Within r2SCAN meta-GGA, the (331) surface of ThAuPb (F-43m) is found to have a surface formation energy of 0.88 J m-2. HfO(SO4) (C2/c) was studied in r2SCAN meta-GGA, where its magnetic moment equals 0.00 μB per atom. Within ΔSCF r²SCAN with Berry-phase dipoles, the neutral charge state of OV in 3C-SiC under an applied strain of (+0.4, +0.4, 0)% is found to have a Stark-shift dipole moment in the z direction of -0.662 D. Sc on Zr's site in Zr2ON2 (Ibca) was studied in the study of a defect (r²SCAN, against HSE06's band edges), where its defect formation enthalpy at mid-gap E_F under the growth conditions most favourable to the defect equals 1.12 eV. parascandolaite (KMgF3) was studied in PBEsol, Reuss's bound at 300 K, where its Reuss-averaged bulk modulus at 300 K (PBEsol) equals 66 GPa. When KMgF3 (Pm-3m) is measured, the bulk modulus is 75.11 GPa (cubic perovskite, 293 K, adiabatic, from single-crystal elastic constants, ultrasonic pulse). Within HSE06 hybrid DFT, PbZrO3 (Pbam) is found to have a calculated band gap of 3.85 eV. C in strained Al12Ga33In3N48 (ε = −0.8%) was studied in HSE (32% exact exchange), where its excess energy over the unstrained binary constituents equals 46 meV per cation. tysonite LaF3 (P-3c1) was studied in r2SCAN meta-GGA, where its magnetic moment equals 0.00 μB per atom. Within r2SCAN meta-GGA, LiGaCl4 (P21/c) is found to have a crystal density of 2.44 g/cc, an energy relative to competing phases of -43 meV/atom and an E_coh of 3.21 eV atom⁻¹. zirconium telluride (ZrTe3) (P2_1/m) was studied in r²SCAN+rVV10, where its volume per atom equals 29.5 Å³ per atom. In the lab, it shows a volume of 28.95 Å³/atom (293 K, diffraction). Within DFT (PBE), intermetallic Sc3Ir (Pm-3m) is found to have a calculated band gap of 0.00 eV. Within VASP (PBE), 10 µm of 3C-C, doped to 2e15 cm⁻³ is found to have a voltage at breakdown of 2080 V, an E_crit of 2.39 MV/cm and a hole impact ionization threshold energy of 6.28 eV. Within r2SCAN meta-GGA, cobalt zinc germanide (Co4Zn3Ge3) (P-3m1) is found to have a magnetic moment of 0.26 μB per atom. potassium platinum fluoride (K2PtF6) (P-3m1) was studied in r²SCAN+rVV10, where its crystal density equals 5.05 g/cc, its energy relative to competing phases equals -79 meV/atom and its E_coh equals 3.89 eV atom⁻¹. a Σ5(310) Al boundary containing Cu and Mg solutes was studied in our DFT code (PBE), where its grain-boundary energy γ_GB equals 0.062 J m-2, its work per unit area to separate the interface into two free surfaces equals 1.75 J m-2 and its segregation energy E_seg equals -0.342 eV per solute. Within DD-RSH-CAM with spin-orbit coupling, AgAlGeSe4 (I-4) is found to have a calculated band gap of 2.97 eV. In the lab, AgAlGeSe4 (phase not stated) shows a band gap of 2.02 eV. the Sr–O complex in 400-nm-thick Ga14In22N36 with a doping concentration of 1×10¹⁷ cm⁻³ was studied in VASP (PBE+U), where its defect level position above E_v equals 0.3113 eV, its log10 of the Shockley–Read–Hall lifetime equals -7.63 s and its OCV equals 0.992 V. RbLaS2 (R-3m) was studied in r²SCAN+rVV10, where its enthalpy of formation equals -2.19 eV atom⁻¹. Within r²SCAN+rVV10, Rb2AgCl3 (Pnma) is found to have a crystal density of 3.60 g/cc, an energy relative to competing phases of -9 meV/atom and an E_coh of 3.22 eV atom⁻¹. Within r2SCAN meta-GGA, AcBO3 (P21/m) is found to have a magnetic moment of 0.00 μB per atom. Ge grown at 900 °C and doped with Ga to 10^18 cm⁻³ was studied in VASP (PBEsol) (remark: an upper limit), where its log₁₀(compensating charge density/cm⁻³) equals 12. Within our DFT code (PBEsol), Cu: the Cu(111) surface with 1 O and 1 Si added, structure 1805a2 is found to have an energy relative to the starting structure of -0.27 eV. Within r2SCAN meta-GGA, intermetallic YNi4Cu (P6_3/mmc) is found to have a maximum local magnetic moment of 0.32 μ_B, a saturation magnetic polarisation J_s of 0.15 T, an absolute spin polarisation at the Fermi level of 44 % and an energy by which FM order is favored over the best competing order of 8 meV per magnetic atom. Within our DFT code (r²SCAN), 10^16.65 cm⁻³ P-doped ZnTe from growth at 800 °C and anion share 0.2 (remark: in holes, at the solubility limit) is found to have a log10 of the doping limit in cm⁻³ of 20.24. Na2ZrN2 (P-3m1) was studied in r²SCAN+rVV10, where its enthalpy of formation equals -0.88 eV atom⁻¹. Within r²SCAN+rVV10, rubidium iodide (RbI5) (Cc) is found to have a crystal density of 4.48 g/cc and an E_coh of 1.92 eV atom⁻¹. Within r²SCAN+rVV10, the (10-1) facet of lead titanium tin oxide (PbTi2SnO6) (C2/m) is found to have a surface formation energy of 0.42 J m-2. a sulvanite Cu3NbTe4(110) slab was studied in HSE06, with the vacuum from r²SCAN+rVV10, where its IP_HSE06 equals 4.89 eV and its EA (HSE06) equals 3.35 eV. Within our DFT code (r²SCAN), CuGaO2:Mg ([Mg] = 10^20.4 cm⁻³, growth temperature 1100 °C, anion share 0.4, Cu share 1) (remark: a lower limit) is found to have a log₁₀ solid solubility (cm⁻³) of 21.50. Within r2SCAN meta-GGA, alpha-NaAlO2 (R-3m) is found to have a depth of the in-gap state of the self-trapped hole of 2.19 eV and a stabilisation energy of the self-trapped hole relative to the delocalised hole of 0.77 eV. cesium aluminum sulfide (CsAlS2) (C2/c) was studied in r²SCAN+rVV10, where its volume per atom equals 30.0 Å³ per atom. The (100) surface of AgTe (Fm-3m) was studied in r2SCAN meta-GGA, where its electron work function equals 5.01 eV.